Calculated properties

According to r2SCAN, NdGeSi in Imma has a hyperbolic bandwidth of 0.00 eV, a chroma of 4, a CIELAB lightness of 81, an a* (redness/greenness) of 1, a yellowness (b*) of 4 and a minimum plasma energy over polarizations of 3.99 eV. According to Boltzmann equation in r²SCAN, GdV2O4 in I4_1/amd (remark: without scattering by electrons or spins) has a lattice thermal conductivity anisotropy ratio κ_max/κ_min at 300 K (BTE, r2SCAN) of 1.26, a smallest principal value of the lattice thermal conductivity tensor at 300 K calculated with the r²SCAN functional of 5.99 W m-1 K-1 and an average lattice thermal conductivity at 300 K from the Boltzmann transport equation with r2SCAN of 7.03 W m-1 K-1. At the PBEsol level, Ca2Pd3Bi4 in I4/mmm shows a formation energy of -0.57 eV/atom. At the r2SCAN level, ordered CuIn0.5Ga0.5Te2 in I-4 shows a phonon thermal conductivity κph in the direction where it is highest, from the Boltzmann equation with r2SCAN at 300 K of 7.93 W m-1 K-1. According to r²SCAN+rVV10, NdYCl3 in C2/m has a shear modulus G of 20 GPa and an elastic modulus (E) of 49 GPa. At the r2SCAN level, Y5ZrN4 in C2/m shows a bulk modulus B0 of 117 GPa. At the Boltzmann equation in the hybrid HSE06, with Sn's mass set to 47.9 level, Ca2MnSnO6 in P21/c (temperature: 300, mass of: Sn, mass: 47.9) shows a HSE06-BTE average phonon linewidth normalized by frequency at 300 K with mass substitution on one element of 1.68 %, a coherence fraction κC/κL at 300 K (HSE06 phonon BTE, one element's mass changed) of 9.39 %, a four-phonon scattering fraction for heat-carrying phonons at 300 K (BTE, HSE06, one element's mass changed) of 9.9 % and a phonon mean free path at 50% cumulative lattice thermal conductivity at 300 K (BTE, HSE06, one element's mass changed) of 32.8 nm. According to HSE06, on the structure from r²SCAN, of the electrons alone, at long wavelengths, fresnoite-type K2V3O8 has an optical birefringence of 0.223 and an optical index n of 1.780. At the PBEsol level, Pr5Si4 in P4_12_12 shows an atomic volume of 25.9 A^3/atom. In the lab, Pr5Si4 (P41212) shows a volume of 25.97 Å³/atom (diffraction). According to r2SCAN, Ba8Sb10O27 in R-3 has a magnetization M of 0.00 μB per atom. According to r2SCAN, Y12Pd6Al(310) surface in Im-3 has a surface energy of 1.22 J/m^2. According to r2SCAN, chalcopyrite BeSnAs2 in I-42d (gap: own, wavelength: 2000, thickness: 500) has a calculated optical absorption edge minus bandgap of 0.46 eV, a calculated EP at the smallest direct gap of 0.00 eV, a refractive index at 2000 nm of 3.29 and a birefringence Δn at 2000 nm of 0.145. According to r²SCAN+rVV10 with the gap of HSE06, with independent particles, AgNbS2 in P6_3mc has an Im(ñ) of the film at 365 nm of 1.23 and a n_film(365 nm) of 3.31. At the HSE06 level, ordered Hg0.2Cd0.8S in R3m shows a calculated Eg^dir of 1.54 eV. At the HSE06+D3 level, In3GaSb4 in I-42m shows a calculated electronic band gap of 0.67 eV. At the r2SCAN level, La4Te3(201) surface in Cmmm shows a WF of 2.91 eV. At the evGW0 level, Na5CuI4 in I4/mmm shows a calculated electronic band gap of 2.94 eV. According to r2SCAN, NiSn in P6/mmm has a density ρ of 8.63 g/cm^3, a decomposition energy ΔEd (compound minus competing phases) of 38 meV per atom, a cohesive energy (E_coh) of 4.09 eV/atom and an electronic density of states at the Fermi level N(EF) of 0.62 per eV per atom. According to Boltzmann equation in the hybrid HSE06, with Mg's mass set to 200.6, ordered Mg0.2Hg0.8Te in I-4 (temperature: 300, mass of: Mg, mass: 200.6) has an average κL at 300 K (HSE06 BTE, one element's mass modified) of 1.34 W m-1 K-1, a lattice thermal conductivity along the most conductive direction at 300 K from the Boltzmann transport equation (HSE06, atomic mass of one element changed) of 1.37 W m-1 K-1, a phonon thermal conductivity κph in the lowest-κ direction at 300 K, from the Boltzmann equation with the HSE06 hybrid functional and a modified mass for one element of 1.30 W m-1 K-1, a lattice thermal conductivity anisotropy ratio κ_max/κ_min at 300 K (BTE, HSE06, one element's mass changed) of 1.05, an average isotopically pure lattice thermal conductivity at 300 K (BTE, HSE06, atomic mass of one element changed) of 1.35 W m-1 K-1 and a HSE06-BTE average phonon linewidth normalized by frequency at 300 K with mass substitution on one element of 4.38 %. According to r2SCAN, Ag5Au4Zn2 in P-1 has a shear modulus G of 22 GPa and an elastic modulus (E) of 61 GPa. At the r2SCAN level, Hf2TaB6(11-26) surface in P6/mmm shows a surface energy of 2.65 J/m^2. According to r²SCAN+rVV10, for the best-conducting or the mean polarisation, Y6TaO12 in R-3 has an Epl of the lowest plasmon mode (best-conducting or average polarization) of 1.03 eV. According to r²SCAN, harmonic, LiNi4Zn8 in I4/mmm has a r²SCAN maximum phonon frequency ω_max of 324 cm-1, a min. cell-doubling phonon freq. (r2SCAN, imaginary as negative) of 53 cm-1, an upper-to-lower edge frequency ratio of the lowest phonon band gap (r2SCAN, 1 if no gap) of 1 and a volumetric lattice heat capacity CV/V at 298 K from r2SCAN harmonic phonons of 2.895 MJ/(m³·K). According to r2SCAN, CaGeTe2 in R-3m has a magnetization M of 0.00 μB per atom.